Relaxed structures from a DFT study of Ba on Ta's site in SrBi2Ta2O9 (Cmc21)

They can include metastable forms and reference structures, such as a clean host or a free molecule. Learned potentials proposed many of the starting structures, and made any amorphous part.

A periodic cell (BaBi16O72Sr8Ta15, charge -3), relaxed in r2SCAN with forces of up to 0.15 eV/Å left:
112
Lattice="0 0 -11.1166 0 11.1055 -5.5583 12.5713 -2.7764 0" pbc="T T T"
O 10.381 8.471 -15.601
O 1.682 8.447 -15.363
O 6.295 8.382 -15.115
O 12.502 3.916 -14.118
O 3.918 7.362 -14.066
Ta 10.433 4.19 -13.986
O 8.598 4.639 -13.987
Ta 2.067 6.947 -14.013
Sr 0.015 9.743 -13.944
Bi 7.54 6.787 -13.562
Bi 5.075 4.02 -13.527
Bi 4.967 9.449 -13.449
O 2.1 5.341 -12.923
O 2.166 10.488 -12.92
O 10.358 2.659 -12.805
O 10.332 8.202 -12.764
O 1.738 2.618 -12.582
O 10.857 5.487 -12.57
O 1.628 8.049 -12.497
O 6.37 2.687 -12.368
O 6.293 5.451 -12.338
O 6.271 8.166 -12.318
O 8.638 0.925 -11.405
O 12.489 1.71 -11.416
O 3.969 3.817 -11.304
Ta 2.123 4.179 -11.264
O 8.594 6.623 -11.299
O 12.537 7.205 -11.303
O 3.953 9.207 -11.273
Ta 2.094 9.684 -11.252
Ta 10.484 1.385 -11.219
Ta 10.455 6.949 -11.215
Sr 0.06 1.402 -11.06
Sr 12.505 4.164 -11.146
Bi 5.237 1.538 -10.84
Bi 7.681 4.421 -10.799
Bi 7.666 -1.306 -10.726
Bi 5.015 7.085 -10.709
O 2.154 0.16 -10.339
O 2.113 5.763 -10.111
O 10.357 2.892 -10.007
O 10.444 8.457 -9.991
O 1.528 3.074 -9.895
O 10.831 0.115 -9.799
O 10.819 5.632 -9.81
O 1.607 8.405 -9.782
O 6.34 0.001 -9.711
O 6.513 2.94 -9.688
O 6.351 5.666 -9.559
O 6.286 8.419 -9.542
O 8.565 -1.097 -8.667
O 12.484 3.866 -8.553
O 12.368 -1.698 -8.52
O 8.604 4.604 -8.546
Ta 2.073 6.948 -8.482
O 3.923 7.306 -8.537
Ta 10.47 -1.375 -8.402
Sr 12.506 1.375 -8.362
Ta 10.441 4.164 -8.417
Sr 12.535 6.937 -8.406
Ba 2.665 1.52 -8.331
O 5.091 1.625 -8.189
Bi 7.259 1.209 -8.032
Bi 5.233 3.962 -7.975
Bi 7.579 6.827 -7.988
Bi 5.019 9.571 -7.986
O 2.039 5.44 -7.256
O 10.462 8.177 -7.262
O 10.334 2.646 -7.206
O 1.606 8.197 -7.073
O 10.75 -0.061 -6.99
O 10.836 5.448 -7.024
O 1.325 2.879 -6.849
O 6.323 5.532 -6.761
O 6.276 8.244 -6.801
O 6.277 -0.217 -6.672
O 6.543 2.908 -6.575
O 3.887 3.703 -5.901
O 8.608 6.64 -5.794
O 12.542 7.186 -5.779
O 3.946 9.247 -5.827
Ta 2.055 4.152 -5.68
Ta 10.469 6.97 -5.654
Ta 2.094 9.695 -5.72
Sr 12.508 -1.381 -5.604
O 8.565 0.945 -5.551
Ta 10.389 1.418 -5.617
O 12.419 1.764 -5.566
Sr 12.547 4.195 -5.604
Bi 7.591 -1.216 -5.192
Bi 7.601 4.384 -5.174
Bi 5.022 7.146 -5.238
Bi 5.126 1.592 -5.148
O 2.146 0.197 -4.607
O 2.084 5.747 -4.496
O 10.246 2.963 -4.432
O 10.827 5.661 -4.25
O 10.839 0.084 -4.216
O 1.717 2.916 -4.194
O 6.296 0.061 -3.972
O 6.234 5.635 -3.974
O 6.362 2.899 -3.94
O 0.021 1.121 -3.01
O 3.973 1.73 -3.048
Ta 10.485 -1.368 -2.862
O 8.626 -1.029 -2.908
Ta 2.109 1.377 -2.918
Sr 12.567 1.395 -2.86
Bi 7.626 1.178 -2.433
O 2.152 -0.254 -1.871
O 10.911 -0.119 -1.453
O 6.25 -0.042 -1.254

A periodic cell (BaBi16O72Sr8Ta15, charge -1), relaxed in r2SCAN with forces of up to 0.36 eV/Å left:
112
Lattice="0 0 -11.1166 0 11.1055 -5.5583 12.5713 -2.7764 0" pbc="T T T"
O 10.254 8.494 -15.589
O 1.673 8.388 -15.396
O 6.28 8.471 -15.136
O 12.526 3.945 -14.092
O 8.634 4.625 -14.105
O 3.961 7.333 -14.07
Ta 10.521 4.2 -13.981
Ta 2.104 6.967 -14.003
Sr 0.096 9.814 -13.91
Bi 5.105 4.112 -13.571
Bi 7.667 6.759 -13.466
Bi 5.05 9.438 -13.52
O 10.43 2.658 -12.812
O 10.271 8.177 -12.766
O 2.02 5.518 -12.739
O 1.69 2.756 -12.595
O 10.855 5.473 -12.555
O 1.683 8.266 -12.572
O 6.397 2.734 -12.432
O 6.339 5.47 -12.307
O 6.343 8.218 -12.312
O 8.597 1.033 -11.371
O 4.002 3.896 -11.436
O 12.518 1.648 -11.271
O 8.609 6.485 -11.271
O 12.491 7.186 -11.25
Ta 10.475 1.408 -11.192
Ta 2.157 4.17 -11.22
Sr -0.001 6.933 -11.17
Ta 10.487 6.948 -11.181
O 3.971 9.251 -11.234
Ta 2.134 9.692 -11.187
Sr 0.067 1.476 -11.064
Bi 5.188 1.564 -11.082
Bi 7.639 4.354 -10.705
Bi 5.063 7.136 -10.739
Bi 7.617 -1.144 -10.643
O 3.268 -0.341 -9.957
O 10.38 2.947 -10.031
O 2.142 5.699 -9.975
O 10.414 8.474 -9.99
O 1.774 2.953 -9.856
O 1.821 0.016 -9.836
O 10.753 0.136 -9.776
O 10.84 5.644 -9.768
O 1.583 8.37 -9.782
O 6.219 0.189 -9.598
O 6.213 2.91 -9.606
O 6.365 8.411 -9.575
O 6.336 5.655 -9.489
O 8.503 -0.934 -8.573
O 3.938 7.338 -8.552
O 12.302 -1.641 -8.547
O 12.53 3.848 -8.522
O 8.611 4.548 -8.521
Ta 2.071 6.964 -8.459
Ta 10.438 -1.386 -8.382
Sr 0.016 4.084 -8.408
Ta 10.485 4.17 -8.408
Sr 12.55 6.988 -8.406
Ba 3.13 1.615 -8.216
Bi 7.528 1.239 -7.977
Bi 5.209 4.272 -8.034
Bi 5.045 9.473 -8.009
Bi 7.719 6.844 -7.932
O 10.392 8.181 -7.259
O 10.406 2.62 -7.238
O 2.085 5.557 -7.117
O 1.593 8.312 -7.073
O 2.021 -0.131 -6.97
O 10.782 -0.093 -6.963
O 10.868 5.449 -7.01
O 6.146 2.648 -6.904
O 1.504 2.876 -6.921
O 6.248 -0.078 -6.787
O 6.38 5.511 -6.771
O 6.372 8.227 -6.806
O 3.938 9.006 -6.058
O 3.925 3.783 -5.8
O 8.642 6.516 -5.795
O 8.571 1.039 -5.735
Sr 0.054 1.382 -5.671
Ta 2.091 4.155 -5.668
O 12.52 7.248 -5.748
Ta 2.143 9.662 -5.701
Ta 10.453 1.415 -5.632
O 12.475 1.717 -5.61
Sr 12.569 4.176 -5.618
Ta 10.516 6.992 -5.629
Bi 7.579 -1.159 -5.227
Bi 5.086 7.13 -5.249
Bi 5.091 1.62 -5.113
Bi 7.707 4.404 -5.11
O 10.327 2.972 -4.454
O 2.08 5.664 -4.351
O 2.11 0.006 -4.241
O 10.824 0.113 -4.21
O 1.714 2.839 -4.221
O 10.877 5.696 -4.223
O 6.321 0.121 -4.009
O 6.359 2.918 -4.014
O 6.368 5.675 -3.963
O 8.613 -0.98 -2.952
O 12.557 -1.613 -2.936
Ta 10.488 -1.353 -2.857
Ta 2.116 1.429 -2.861
O 3.969 1.799 -2.946
Sr 0.013 4.181 -2.837
Bi 7.679 1.176 -2.459
O 2.153 -0.005 -1.488
O 10.86 -0.095 -1.431
O 6.256 -0.003 -1.238

A periodic cell (BaBi16O72Sr8Ta15, charge +1), relaxed in r2SCAN with forces of up to 0.59 eV/Å left:
112
Lattice="0 0 -11.1166 0 11.1055 -5.5583 12.5713 -2.7764 0" pbc="T T T"
O 10.323 8.487 -15.578
O 1.64 8.436 -15.418
O 6.229 8.528 -14.972
O 12.531 3.928 -14.124
O 8.616 4.675 -14.092
Ta 10.465 4.216 -13.994
Ta 1.989 6.996 -14.026
O 3.897 7.588 -13.996
Sr 0.057 9.817 -14.024
Bi 5.074 4.165 -13.635
Bi 7.589 6.779 -13.47
Bi 4.853 9.377 -13.184
O 2.086 5.457 -12.875
O 2.899 10.427 -12.889
O 10.393 2.701 -12.795
O 10.264 8.216 -12.762
O 1.689 2.667 -12.587
O 10.9 5.532 -12.602
O 1.581 8.205 -12.561
O 6.346 2.74 -12.473
O 6.325 5.437 -12.311
O 6.295 8.162 -12.206
O 3.953 3.794 -11.468
O 12.533 1.687 -11.376
O 0.114 10.111 -11.439
O 8.602 0.978 -11.345
Ta 2.092 4.208 -11.259
Ta 10.466 1.394 -11.207
Bi 5.02 1.724 -11.197
Sr 12.542 4.155 -11.173
O 8.61 6.523 -11.236
Ta 10.426 6.947 -11.235
O 4.022 9.068 -11.154
Ta 2.062 9.714 -11.233
Sr 0.073 1.447 -11.031
Bi 7.582 -1.257 -10.653
Bi 7.555 4.302 -10.691
Bi 4.958 7.05 -10.598
O 2.046 0.101 -10.163
O 2.183 5.776 -10.089
O 10.392 2.921 -10.027
O 10.478 8.446 -10.004
O 1.668 3.049 -9.87
O 10.836 0.126 -9.806
O 10.931 5.659 -9.849
O 1.715 8.468 -9.807
O 6.1 2.896 -9.671
O 6.169 0.19 -9.573
O 6.329 8.366 -9.465
O 6.321 5.602 -9.415
O 4.829 -0.233 -9.232
O 8.533 -0.911 -8.613
O 12.56 3.876 -8.585
O 8.628 4.573 -8.563
O 12.356 -1.641 -8.453
Ta 10.478 4.191 -8.451
O 3.949 7.306 -8.486
Ta 10.462 -1.364 -8.404
Ba 2.975 1.575 -8.354
Sr 0.005 4.104 -8.358
Ta 2.063 6.949 -8.44
Sr 12.54 6.98 -8.403
Bi 5.169 4.232 -7.958
Bi 7.634 6.848 -7.91
Bi 5.009 9.537 -7.939
Bi 7.583 1.196 -7.815
O 10.379 8.199 -7.256
O 10.407 2.686 -7.229
O 2.087 5.466 -7.215
O 10.85 5.486 -7.059
O 1.59 8.245 -7.094
O 10.742 -0.033 -7.001
O 6.189 2.653 -6.859
O 1.518 2.846 -6.861
O 6.18 -0.183 -6.765
O 6.318 5.524 -6.724
O 6.316 8.261 -6.702
O 3.914 9.251 -5.878
O 8.528 1.047 -5.782
O 8.611 6.558 -5.753
O 12.506 7.238 -5.801
O 3.951 3.795 -5.734
Ta 2.115 4.162 -5.651
Ta 10.486 6.984 -5.653
Ta 2.074 9.739 -5.711
Sr 12.52 -1.289 -5.627
Ta 10.442 1.445 -5.637
O 12.441 1.725 -5.61
Sr 12.545 4.193 -5.649
Bi 7.54 -1.263 -5.101
Bi 5.023 1.634 -5.07
Bi 7.634 4.431 -5.126
Bi 4.993 7.265 -5.138
O 2.187 0.225 -4.6
O 2.134 5.775 -4.456
O 10.286 2.975 -4.437
O 10.88 5.677 -4.26
O 10.759 0.119 -4.236
O 1.701 2.936 -4.179
O 6.283 0.098 -3.975
O 6.325 2.949 -4.007
O 6.307 5.727 -3.947
O 12.553 -1.612 -3.012
O 8.596 -1.031 -2.968
Ta 10.485 -1.369 -2.865
Ta 2.089 1.431 -2.902
O 3.963 1.798 -2.938
Sr 12.542 1.396 -2.845
Bi 7.647 1.143 -2.416
O 2.118 -0.17 -1.804
O 10.861 -0.087 -1.47
O 6.253 -0.022 -1.202

A periodic cell (BaBi16O72Sr8Ta15, charge -2, atomic moments summing to 0.9 μB), relaxed in r2SCAN with forces of up to 0.20 eV/Å left:
112
Lattice="0 0 -11.1166 0 11.1055 -5.5583 12.5713 -2.7764 0" pbc="T T T"
O 10.356 8.468 -15.589
O 1.693 8.436 -15.368
O 6.315 8.385 -15.096
O 12.509 3.914 -14.118
O 3.928 7.352 -14.061
Ta 10.442 4.184 -13.983
O 8.599 4.626 -13.998
Ta 2.068 6.942 -14.008
Sr 0.04 9.739 -13.949
Bi 7.544 6.769 -13.55
Bi 5.07 4.023 -13.499
Bi 4.974 9.425 -13.472
O 2.096 5.347 -12.907
O 2.177 10.506 -12.903
O 10.366 2.652 -12.806
O 10.27 8.19 -12.759
O 1.729 2.619 -12.584
O 10.867 5.482 -12.578
O 1.632 8.062 -12.503
O 6.364 2.664 -12.382
O 6.296 5.451 -12.316
O 6.282 8.183 -12.311
O 8.637 0.92 -11.408
O 12.494 1.693 -11.408
O 3.967 3.795 -11.327
Ta 2.121 4.17 -11.259
O 8.602 6.516 -11.255
O 12.523 7.207 -11.314
O 3.961 9.206 -11.26
Ta 10.486 1.378 -11.216
Sr 12.518 4.15 -11.153
Ta 10.482 6.938 -11.213
Ta 2.105 9.679 -11.246
Sr 0.057 1.402 -11.051
Bi 5.224 1.465 -10.932
Bi 7.68 -1.29 -10.728
Bi 7.661 4.478 -10.742
Bi 5.007 7.109 -10.696
O 2.128 0.147 -10.31
O 2.127 5.752 -10.101
O 10.36 2.892 -10.013
O 10.434 8.444 -9.996
O 1.543 3.058 -9.887
O 10.828 0.104 -9.801
O 10.851 5.624 -9.81
O 1.602 8.398 -9.789
O 6.353 0.011 -9.716
O 6.444 2.87 -9.662
O 6.322 5.67 -9.508
O 6.295 8.43 -9.538
O 8.559 -1.03 -8.638
O 8.611 4.613 -8.566
O 12.36 -1.705 -8.493
O 12.494 3.859 -8.548
Ta 2.068 6.948 -8.48
O 3.926 7.313 -8.537
Ta 10.465 -1.387 -8.396
Sr 12.513 1.362 -8.362
O 5.148 1.734 -8.389
Ta 10.454 4.166 -8.421
Sr 12.542 6.941 -8.399
Ba 2.679 1.514 -8.33
Bi 7.368 1.193 -8.023
Bi 7.606 6.862 -7.959
Bi 5.021 9.559 -7.982
Bi 5.213 4.089 -7.879
O 2.054 5.446 -7.252
O 10.445 8.18 -7.26
O 10.341 2.644 -7.215
O 1.613 8.206 -7.073
O 10.756 -0.068 -6.992
O 10.834 5.446 -7.025
O 1.354 2.875 -6.857
O 6.285 8.249 -6.789
O 6.24 -0.152 -6.723
O 6.334 5.566 -6.722
O 6.519 2.901 -6.606
O 3.904 3.753 -5.901
O 8.61 6.628 -5.798
O 12.533 7.185 -5.777
O 3.958 9.273 -5.819
Ta 2.048 4.16 -5.678
Ta 10.475 6.967 -5.651
Ta 2.102 9.694 -5.715
Sr 12.522 -1.376 -5.612
O 8.56 0.96 -5.614
Ta 10.396 1.414 -5.625
O 12.432 1.757 -5.587
Sr 12.552 4.196 -5.605
Bi 7.567 -1.193 -5.202
Bi 7.61 4.371 -5.159
Bi 5.035 7.149 -5.21
Bi 5.126 1.604 -5.121
O 2.138 0.179 -4.585
O 2.081 5.742 -4.484
O 10.255 2.955 -4.436
O 10.826 5.656 -4.252
O 10.832 0.086 -4.226
O 1.727 2.909 -4.202
O 6.291 0.086 -3.986
O 6.258 5.645 -3.963
O 6.364 2.905 -3.941
O 8.619 -1.033 -2.954
O 0.012 1.125 -3.018
O 3.974 1.733 -3.04
Ta 10.484 -1.372 -2.868
Ta 2.105 1.377 -2.914
Sr 12.568 1.388 -2.855
Bi 7.644 1.182 -2.433
O 2.149 -0.241 -1.852
O 10.898 -0.121 -1.462
O 6.283 -0.068 -1.267

A periodic cell (BaBi16O72Sr8Ta15, atomic moments summing to 0.9 μB), relaxed in r2SCAN with forces of up to 0.14 eV/Å left:
112
Lattice="0 0 -11.1166 0 11.1055 -5.5583 12.5713 -2.7764 0" pbc="T T T"
O 10.246 8.483 -15.586
O 1.697 8.451 -15.371
O 6.273 8.476 -15.138
O 12.529 3.952 -14.099
O 8.632 4.63 -14.103
Ta 10.518 4.196 -13.979
Ta 2.099 6.964 -13.984
O 3.952 7.354 -14.04
Sr 0.05 9.794 -13.897
Bi 5.112 4.118 -13.576
Bi 7.677 6.758 -13.466
Bi 5.045 9.435 -13.524
O 10.443 2.662 -12.801
O 10.276 8.179 -12.764
O 2.033 5.522 -12.73
O 1.669 2.751 -12.595
O 10.857 5.48 -12.564
O 1.651 8.27 -12.566
O 6.399 2.741 -12.431
O 6.341 5.472 -12.311
O 6.327 8.222 -12.325
O 3.999 3.873 -11.453
O 8.599 1.031 -11.368
O 8.605 6.492 -11.283
O 3.955 9.25 -11.273
Ta 10.472 1.404 -11.187
O 12.53 1.632 -11.248
Ta 2.153 4.133 -11.227
Sr 12.555 4.15 -11.173
Ta 10.48 6.949 -11.179
O 12.487 7.2 -11.242
Ta 2.12 9.692 -11.203
Sr 0.039 1.473 -11.078
Bi 5.197 1.571 -11.089
Bi 5.07 7.128 -10.759
Bi 7.65 4.36 -10.712
Bi 7.621 -1.137 -10.634
O 10.377 2.943 -10.026
O 2.155 5.667 -9.968
O 10.399 8.467 -9.982
O 3.275 -0.264 -9.926
O 1.95 0.05 -9.83
O 10.76 0.128 -9.777
O 1.826 2.91 -9.848
O 10.838 5.636 -9.778
O 1.588 8.368 -9.787
O 6.209 0.195 -9.594
O 6.2 2.932 -9.626
O 6.351 8.416 -9.588
O 6.35 5.666 -9.497
O 12.312 -1.664 -8.569
O 8.506 -0.934 -8.576
O 3.924 7.352 -8.554
O 12.537 3.839 -8.536
O 8.613 4.546 -8.52
Ta 2.067 6.932 -8.496
Ta 10.444 -1.388 -8.384
Sr 0.023 4.073 -8.413
Ta 10.484 4.169 -8.407
Sr 12.526 6.986 -8.433
Ba 3.192 1.675 -8.107
Bi 5.221 4.305 -8.064
Bi 7.523 1.239 -7.961
Bi 5.058 9.468 -8.026
Bi 7.733 6.841 -7.926
O 10.395 8.181 -7.254
O 10.412 2.628 -7.227
O 2.078 5.57 -7.107
O 1.556 8.312 -7.083
O 2.026 -0.127 -6.999
O 10.797 -0.097 -6.969
O 10.887 5.456 -7.018
O 6.089 2.623 -6.937
O 1.515 2.889 -6.912
O 6.243 -0.094 -6.781
O 6.386 5.509 -6.766
O 6.359 8.215 -6.811
O 3.911 9.007 -6.058
O 8.566 1.03 -5.755
O 3.913 3.788 -5.765
O 8.644 6.512 -5.804
Ta 2.118 9.591 -5.773
Sr 0.054 1.389 -5.67
Ta 2.094 4.173 -5.65
O 12.532 7.261 -5.723
Ta 10.452 1.41 -5.633
O 12.463 1.708 -5.601
Sr 12.557 4.161 -5.612
Ta 10.518 6.989 -5.63
Bi 5.106 7.112 -5.253
Bi 7.583 -1.162 -5.237
Bi 5.09 1.612 -5.086
Bi 7.717 4.406 -5.102
O 10.315 2.961 -4.446
O 2.073 5.701 -4.356
O 2.117 0.003 -4.242
O 10.815 0.104 -4.213
O 1.713 2.848 -4.207
O 10.877 5.686 -4.231
O 6.331 0.113 -4.008
O 6.365 2.918 -4.016
O 6.374 5.678 -3.966
O 12.554 -1.619 -2.939
Ta 10.481 -1.353 -2.857
O 8.606 -0.983 -2.941
Ta 2.11 1.426 -2.867
O 3.961 1.791 -2.929
Sr 0.001 4.18 -2.836
Bi 7.683 1.164 -2.455
O 10.865 -0.093 -1.433
O 2.153 0.016 -1.445
O 6.252 0.006 -1.246

A periodic cell (BaBi16O72Sr8Ta15, charge +1), relaxed in r2SCAN with forces of up to 0.38 eV/Å left:
112
Lattice="0 0 -11.1166 0 11.1055 -5.5583 12.5713 -2.7764 0" pbc="T T T"
O 10.2 8.478 -15.561
O 1.693 8.383 -15.38
O 6.269 8.388 -15.023
O 12.489 3.892 -14.114
O 8.607 4.623 -14.126
Ta 10.499 4.18 -13.991
Ta 2.049 6.914 -14.004
O 3.938 7.238 -14.032
Sr 0.138 9.798 -13.97
Bi 5.101 4.087 -13.543
Bi 7.585 6.807 -13.531
Bi 4.871 9.308 -13.435
O 10.388 2.65 -12.811
O 2.018 5.389 -12.835
O 10.184 8.211 -12.767
O 1.667 2.653 -12.573
O 10.835 5.486 -12.593
O 1.632 8.15 -12.564
O 6.336 2.632 -12.416
O 6.348 5.454 -12.335
O 6.278 8.161 -12.257
O 3.971 3.75 -11.456
O 8.636 0.886 -11.442
Bi 4.95 1.427 -11.351
O 12.533 7.253 -11.351
O 12.515 1.64 -11.301
Ta 10.482 1.381 -11.202
Ta 2.127 4.149 -11.227
Sr 12.554 4.13 -11.191
O 8.621 6.534 -11.208
Ta 10.533 6.972 -11.219
O 3.935 9.106 -11.231
Ta 2.111 9.691 -11.223
Sr 0.1 1.429 -11.013
Bi 7.474 -1.148 -10.653
Bi 7.785 4.56 -10.734
Bi 4.985 7.022 -10.695
O 2.109 0.054 -10.108
O 2.2 5.717 -10.057
O 10.326 2.924 -10.041
O 10.441 8.452 -9.991
O 10.795 0.099 -9.798
O 1.725 2.97 -9.842
O 10.93 5.638 -9.846
O 1.589 8.383 -9.789
O 6.034 0.116 -9.559
O 5.845 2.771 -9.644
O 7.214 2.538 -9.47
O 6.321 5.57 -9.472
O 6.29 8.353 -9.534
O 12.549 3.824 -8.589
O 8.699 4.738 -8.573
O 12.293 -1.658 -8.468
O 8.462 -0.718 -8.532
Ta 2.038 6.959 -8.469
O 3.946 7.285 -8.496
Ta 10.444 -1.387 -8.411
Ba 3.166 1.501 -8.371
Sr 0.046 4.054 -8.372
Ta 10.529 4.19 -8.442
Sr 12.554 6.988 -8.396
Bi 4.968 9.402 -7.952
Bi 7.294 0.996 -7.863
Bi 5.045 4.329 -7.869
Bi 7.693 6.807 -7.893
O 10.458 2.68 -7.253
O 2.224 -0.397 -7.217
O 2.048 5.469 -7.203
O 10.414 8.185 -7.245
O 1.605 8.236 -7.07
O 10.75 -0.081 -6.993
O 5.928 2.491 -6.997
O 10.918 5.476 -7.043
O 1.634 2.807 -6.904
O 6.073 -0.216 -6.659
O 6.352 5.484 -6.725
O 6.31 8.223 -6.721
O 8.477 1.169 -6.05
O 4.007 3.961 -5.772
O 8.64 6.47 -5.803
O 3.955 9.293 -5.819
Sr 0.031 1.446 -5.675
Ta 10.438 1.422 -5.687
Ta 2.14 4.148 -5.677
O 12.506 7.237 -5.706
Ta 2.099 9.696 -5.668
O 12.42 1.635 -5.646
Sr 12.562 4.145 -5.628
Ta 10.506 6.969 -5.63
Bi 5.051 7.104 -5.163
Bi 7.484 -1.337 -5.135
Bi 7.716 4.356 -5.069
Bi 5.028 1.522 -4.988
O 2.161 0.11 -4.451
O 10.254 2.944 -4.476
O 2.007 5.692 -4.438
O 10.867 5.659 -4.25
O 10.644 0.122 -4.248
O 1.801 2.884 -4.204
O 6.301 0.067 -3.967
O 6.334 2.887 -4.014
O 6.343 5.669 -3.975
O 12.553 -1.586 -3.057
Ta 10.457 -1.37 -2.857
O 8.568 -1.074 -2.922
Ta 2.068 1.392 -2.872
Sr 12.559 1.351 -2.86
O 3.978 1.691 -2.819
Bi 7.708 1.146 -2.42
O 2.062 -0.164 -1.715
O 10.902 -0.109 -1.474
O 6.252 -0.07 -1.244

A periodic cell (BaBi16O72Sr8Ta15, atomic moments summing to 0.9 μB), relaxed in r2SCAN with forces of up to 0.50 eV/Å left:
112
Lattice="0 0 -11.1166 0 11.1055 -5.5583 12.5713 -2.7764 0" pbc="T T T"
O 10.27 8.467 -15.579
O 1.697 8.405 -15.364
O 6.295 8.413 -15.044
O 12.493 3.907 -14.103
O 8.605 4.606 -14.102
Ta 10.496 4.172 -13.978
Ta 2.077 6.93 -13.993
O 3.943 7.295 -14.026
Sr 0.096 9.768 -13.954
Bi 7.575 6.788 -13.554
Bi 5.056 3.998 -13.463
Bi 4.953 9.385 -13.442
O 2.032 5.378 -12.863
O 10.378 2.63 -12.816
O 10.238 8.167 -12.77
O 1.647 2.633 -12.571
O 10.838 5.46 -12.571
O 1.635 8.129 -12.531
O 6.274 2.557 -12.326
O 6.341 5.432 -12.331
O 6.288 8.169 -12.292
O 3.934 3.804 -11.469
O 8.622 0.92 -11.415
Bi 4.935 1.131 -11.399
O 12.502 1.65 -11.332
O 12.515 7.207 -11.309
Ta 10.476 1.371 -11.197
Ta 2.099 4.147 -11.237
Sr 12.539 4.134 -11.162
O 8.612 6.506 -11.24
Ta 10.523 6.95 -11.202
O 3.963 9.18 -11.245
Ta 2.128 9.678 -11.221
Sr 0.076 1.398 -11.015
Bi 7.741 4.537 -10.762
Bi 5.03 7.02 -10.722
Bi 7.583 -1.165 -10.649
O 2.108 0.072 -10.156
O 2.144 5.718 -10.068
O 10.353 2.907 -10.033
O 10.414 8.45 -10.005
O 10.796 0.095 -9.787
O 1.677 2.978 -9.847
O 10.875 5.619 -9.811
O 1.595 8.38 -9.777
O 6.134 0.154 -9.744
O 5.251 2.561 -9.572
O 6.319 8.372 -9.559
O 6.341 5.64 -9.509
O 6.518 2.989 -9.339
O 8.494 -0.892 -8.561
O 8.641 4.62 -8.564
O 12.325 -1.684 -8.483
O 12.525 3.818 -8.544
Ta 2.05 6.936 -8.471
O 3.943 7.277 -8.526
Ta 10.453 -1.412 -8.393
Ba 3.032 1.499 -8.373
Sr 0.021 4.055 -8.366
Ta 10.485 4.153 -8.422
Sr 12.547 6.943 -8.386
Bi 4.995 9.382 -8.046
Bi 7.537 1.129 -7.862
Bi 7.671 6.814 -7.917
Bi 5.045 4.297 -7.692
O 10.396 8.164 -7.258
O 2.143 -0.424 -7.227
O 10.373 2.619 -7.244
O 2.089 5.436 -7.227
O 1.626 8.203 -7.059
O 10.776 -0.1 -6.984
O 10.872 5.437 -7.027
O 1.589 2.802 -6.886
O 6.185 -0.125 -6.767
O 6.112 2.644 -6.768
O 6.287 8.196 -6.779
O 6.355 5.547 -6.672
O 8.551 1.002 -5.817
O 8.631 6.494 -5.788
O 3.967 9.333 -5.836
Sr 0.028 1.397 -5.664
O 12.466 1.685 -5.663
O 3.966 3.949 -5.73
Ta 2.071 4.153 -5.654
O 12.511 7.196 -5.741
Ta 2.103 9.682 -5.678
Ta 10.453 1.398 -5.642
Sr 12.559 4.173 -5.609
Ta 10.489 6.955 -5.633
Bi 7.556 -1.26 -5.175
Bi 5.06 7.134 -5.163
Bi 5.076 1.548 -5.071
Bi 7.665 4.346 -5.053
O 2.136 0.12 -4.474
O 10.293 2.934 -4.459
O 2.018 5.727 -4.449
O 10.801 0.1 -4.234
O 1.752 2.887 -4.189
O 10.856 5.655 -4.239
O 6.319 0.078 -4.028
O 6.324 5.681 -3.975
O 6.353 2.854 -3.946
O 12.544 -1.643 -3.034
O 8.613 -1.008 -3.009
Ta 10.487 -1.385 -2.857
Ta 2.076 1.376 -2.876
Sr 12.562 1.37 -2.833
O 3.958 1.703 -2.838
Bi 7.68 1.178 -2.442
O 2.071 -0.193 -1.743
O 10.89 -0.13 -1.455
O 6.309 -0.155 -1.368
